InSiO3 in P-31m; HSE06; theoretical direct band gap: 3.497 eV
MgBi2O6 in P42/mnm, +0.5% biaxial strain in the (001) plane; HSE06; theoretical direct band gap: 1.194 eV; strain-induced change in total energy: 0.431 meV atom⁻¹; mean biaxial stress (tension positive): 1.119 GPa; vs experimental value: unstrained MgBi2O6 (trirutile, P42/mnm): band gap 1.66 eV (powder, UV-Vis diffuse reflectance)
Cs₂K₂Mg₄Bi₃Sb in I4mm, no. 107; r²SCANh; theoretical direct band gap: 1.411 eV
In₃AlSb₃As in Cm, no. 8, -1.5% uniaxial strain along [100], other dimensions held; HSE06; theoretical direct band gap: 0.537 eV
HfAuIn in F-43m; evGW@r²SCAN; theoretical direct band gap: 1.325 eV
Ga3BN2P2 in P-4m2; PBEsol; theoretical direct band gap: 0.205 eV
LiBiS₂ in R3̄m, no. 166, +0.75% biaxial strain in the (0001) plane; HSE06; theoretical direct band gap: 1.991 eV
Ruddlesden-Popper Ba₂ZrO₄, +2% uniaxial strain along [100], other dimensions held; HSE06; theoretical direct band gap: 4.696 eV
RbZn₄P₃ in R3̄m, no. 166; HSE06; theoretical direct band gap: 1.323 eV
Cd₃HgZn₂Te₆ in P3m1, no. 156; r²SCAN; theoretical direct band gap: 0.676 eV
N₂H₈AtCl in F4̄3m, no. 216; DD-RSH-CAM; theoretical direct band gap: 6.053 eV
monoclinic BaCO3 in P21/m; rev-vdW-DF2; theoretical direct band gap: 4.514 eV